Crystal & Symmetry & Case & Theory & Remark & Result & expt. \\
\hline
layered LiRhO$_{2}$ & - & (11$\bar{2}$0) surface plane, 4.6 Å film & r2SCAN & - & ionization energy 4.45 eV & - \\
SrPS4 & P-1 & (010) surface, 12.7 Å film & r2SCAN & - & ionization energy 6.70 eV & - \\
LaTaO4 & Cmc21 & C substituting for O (site 1 of 4), 12.5% C & r2SCAN & - & net spin moment of the cell 2 μB; largest spin moment on one atom 1.107 μB & - \\
Ag$_{3}$O & #162 & - & BEEF-vdW & - & volume 16.4 Å³ per atom & volume = 15.16 Å³/atom (diffraction) \\
MgYAl4 & P-3m1 & (10-10) surface, 14.3 Å film & GAM & - & work function 3.40 eV & - \\
CaAuBi & #166 & - & vdW-DF3-opt1 & - & density of states within about 0.4 eV of the Fermi level 0.213 states/eV per atom & - \\
CaZnIn$_{2}$N$_{2}$ & #74 & - & GAM & - & volume 17.9 Å³ per atom & - \\
TaRu$_{2}$In & #123 & thallium-on-indium substitution (TlIn), 1 in 8 & r2SCAN & - & computed gap between filled and empty levels 0.000 eV & - \\
Ti$_{7}$FeCo$_{5}$ & #8 & - & PBEsol & - & computed band gap 0.00 eV & - \\
In$_{5}$Ga$_{2}$Sb$_{7}$ & #22 & - & PET-MAD-S 1.6 (machine-learned potential) & - & bulk modulus 53 GPa & - \\
ordered Zr$_{0.5}$Ti$_{0.5}$TaN$_{2}$ & #25 & niobium-on-zirconium substitution (NbZr), under -1% of biaxial strain in the (001) plane (on the ordered crystal's own axes), 1 in 4 & PET-MAD-S 1.6 (machine-learned potential) & - & substitution energy 1.06 eV & - \\
LaZn3Si & I4mm & neutral Zn-on-Si antisite, 25-atom cell & HSE06 & - & density of states within about 0.4 eV of the Fermi level 0.295 states/eV per atom & - \\
ordered Hf$_{0.75}$Ti$_{0.25}$O$_{2}$ & #71 & - & r2SCAN+D3(BJ) & - & volume 11.9 Å³ per atom & - \\
Mn$_{7}$Fe & #225 & neutral manganese-site vacancy (VMn) (next to 12 Mn), 32-atom cell & PBEsol & - & mean outward shift of the defect site's first shell of neighbours -0.073 Å; largest shift of a host atom 0.073 Å & - \\
Sc$_{3}$Zr$_{2}$N$_{4}$ & #166 & (10$\bar{1}$1) surface plane, 11.0 Å film & LDA & - & work function 3.80 eV & - \\
Na$_{2}$LiPSe$_{4}$ & #82 & (100) surface plane, 10.7 Å film & r2SCAN+D3(BJ) & doubtful: it includes the strain energy of another functional's geometry & surface energy 0.34 J/m² & - \\
Cd3ZnTe4 & Pm & Hg substituting for Cd (site 1 of 3), 1 in 12 & r2SCAN+D4 & - & substitution energy 0.76 eV & - \\
ZrSnPt2S8 & P3m1 & - & HSE06 & - & computed widest gap near the Fermi level 0.828 eV; computed gap between filled and empty levels 0.828 eV & - \\
FeCo$_{3}$Ga$_{4}$ & #123 & - & PBEsol+DMFT & - & computed band gap 0.00 eV & - \\
CaCuSn & #157 & neutral calcium-site vacancy (VCa), 27-atom cell, from the pure elements & rev-vdW-DF2 & doubtful: it includes the strain energy of another functional's geometry & formation energy 2.36 eV & - \\
potassium hexafluorozirconate & #15 & oxygen-on-fluorine substitution (OF) (5-fold site), 1 in 24 & PBEsol & - & net spin moment of the cell 1 μB; largest spin moment on one atom 0.778 μB & - \\
Ag6SnSb & P-6m2 & - & r2SCAN & - & density 9.622 g/cm³; mean distance from Sn to its 12 nearest neighbours 3.013 Å; mean distance from Sb to its 12 nearest neighbours 3.024 Å & - \\
Pd$_{11}$SiIn$_{4}$ & #71 & middle pair & HSE06 & doubtful: it includes the strain energy of another functional's geometry & interaction energy of the pair (negative for attraction) -0.607 eV & - \\
V$_{2}$NiCu & #123 & (110) surface plane, 3.5 Å film & PBEsol & - & work function 4.28 eV & - \\